1. YS, thin (001)-oriented layer, about 11 Å thick: GGA-PBEsol a 3.855 Å, mean nearest-neighbour distance 2.689 Å, vertical distance between the top and bottom atoms 8.557 Å
2. La2AuAgAl6 [P4mm]: GGA-PBEsol a 4.344 Å, c lattice constant 10.88 Å, mass density 6.025 g/cm3, mean nearest-neighbour distance 2.668 Å, average distance between Ag and its 5 nearest neighbours 2.555 Å
3. monoclinic ordered Sn0.25Ge0.75S0.25Se0.75 [Pm], Bi substitutional on Ge (next to 1 S and 2 Se), 1 in 12: r2SCAN+rVV10 a 4.592 Å, b lattice parameter 3.811 Å, c lattice constant 11.01 Å, average bond length at the dopant site (3 nearest neighbors) 2.780 Å, ΔV/V (per-atom volumes) 0.842 %
4. PbSn [R-3m]: GGA-PBEsol a 3.431 Å, c lattice constant 16.69 Å, mass density 9.544 g/cm3, mean nearest-neighbour distance 3.414 Å, smallest interatomic separation 3.414 Å
5. trigonal In2YAlN4 [P3m1], under +1.5% of biaxial strain in the (0001) plane (on the ordered crystal's own axes): GGA-PBE a 3.580 Å, c lattice constant 11.17 Å
6. rhombohedral ordered Ge0.375Si0.625 [R3m], As substitutional on Si (site 5 of 5), 5% As: GGA-PBEsol a 3.908 Å, c lattice constant 38.16 Å, average bond length at the dopant site (4 nearest neighbors) 2.468 Å, ΔV/V (per-atom volumes) 0.375 %
7. orthorhombic In4Ga2P3Sb3 [Pmm2]: GGA-PBEsol a 4.258 Å, b lattice parameter 4.302 Å, c lattice constant 18.23 Å
8. tetragonal ordered PbS0.5Se0.5 [P4/nmm], Cl substitutional on S, 1 in 8: r²SCAN a 4.314 Å, c lattice constant 12.18 Å, average bond length at the dopant site (6 nearest neighbors) 3.151 Å, ΔV/V (per-atom volumes) 0.870 %
9. triclinic FePtPd [P1]: GGA-PBE a 2.782 Å, b lattice parameter 4.636 Å, c lattice constant 7.102 Å, mass density 13.55 g/cm3, mean nearest-neighbour distance 2.615 Å, average distance between Pd and its 12 nearest neighbours 2.768 Å
10. trigonal Si2CGe [P3m1]: GGA-PBEsol a 3.421 Å, c lattice constant 5.955 Å
11. rhombohedral Bi2Te2Se [R-3m], under -1% of biaxial strain in the (0001) plane (on the ordered crystal's own axes): PBE+D3(BJ) a 4.255 Å, c lattice constant 29.93 Å; vs measured: unstrained Bi2Te2Se (R-3m): a = 4.284, c = 29.669 Å (X-ray diffraction)
12. WC-type MoC: GGA-PBEsol a 2.890 Å, c lattice constant 2.804 Å, mass density 8.841 g/cm3, mean nearest-neighbour distance 2.179 Å, smallest interatomic separation 2.179 Å; vs measured: a = 2.904, c = 2.815 Å (simple hexagonal), density = 8.774 g/cm³ (WC type, 298 K, theoretical, from lattice constants)
13. orthorhombic NbMo3Se8 [Pmm2], Te substitutional on Se (site 3 of 4), 1 in 16: PBE+D3(BJ) a 3.332 Å, b lattice parameter 12.63 Å, c lattice constant 5.772 Å, average bond length at the dopant site (3 nearest neighbors) 2.704 Å, ΔV/V (per-atom volumes) 1.347 %
14. orthorhombic YSc4N5 [Immm]: GGA-PBE a 3.243 Å, b lattice parameter 4.612 Å, c lattice constant 16.26 Å
15. trigonal ordered Ge0.0625Si0.9375 [P3m1]: GGA-PBEsol a 3.840 Å, c lattice constant 25.39 Å
16. CoTa2O6 [P42/mnm]: r²SCAN a 4.749 Å, c lattice constant 9.137 Å; vs measured: a = 4.737, c = 9.176 Å (trirutile, 300 K, powder XRD Rietveld refinement)
17. monoclinic Sc5Ta5Ge6 [Pm]: r²SCAN a 7.754 Å, b lattice parameter 5.432 Å, c lattice constant 7.775 Å
18. tetragonal Ti3HfCN3 [P4/mmm], S substitutional on N (next to 6 Ti), 1 in 12: GGA-PBE a 4.398 Å, c lattice constant 4.435 Å, average bond length at the dopant site (6 nearest neighbors) 2.411 Å, ΔV/V (per-atom volumes) 3.300 %
19. Al3PAs2 [I-4m2], Ga substituting for Al (next to 4 As), 1 in 15: r²SCAN a 3.965 Å, c lattice constant 16.82 Å, average bond length at the dopant site (4 nearest neighbors) 2.450 Å, ΔV/V (per-atom volumes) -0.030 %
20. monoclinic TaNb5N6 [Cm]: r²SCAN a 12.30 Å, b lattice parameter 2.966 Å, c lattice constant 7.591 Å
21. NbTe2, freestanding sheet: GGA-PBE a 3.691 Å, vertical distance between the top and bottom atoms 3.685 Å
22. rhombohedral Fe2Ni3 [R-3m], Mn substitutional on Ni (next to 12 Ni), 16.7% Mn: GGA-PBE a 2.511 Å, c lattice constant 31.09 Å, average bond length at the dopant site (12 nearest neighbors) 2.510 Å, ΔV/V (per-atom volumes) 0.468 %
23. SrAuSi3 [I4mm], Al substituting for Si (5-fold site), 1 in 15: r²SCAN a 4.418 Å, c lattice constant 10.03 Å, average bond length at the dopant site (5 nearest neighbors) 2.614 Å, ΔV/V (per-atom volumes) 0.932 %
24. monoclinic ordered TiGe0.5Si1.5 [P2/c], Nb substitutional on Ti (14-fold site), 8.33% Nb: r²SCAN a 4.847 Å, b lattice parameter 8.344 Å, c lattice constant 4.931 Å, average bond length at the dopant site (14 nearest neighbors) 2.867 Å, ΔV/V (per-atom volumes) 0.299 %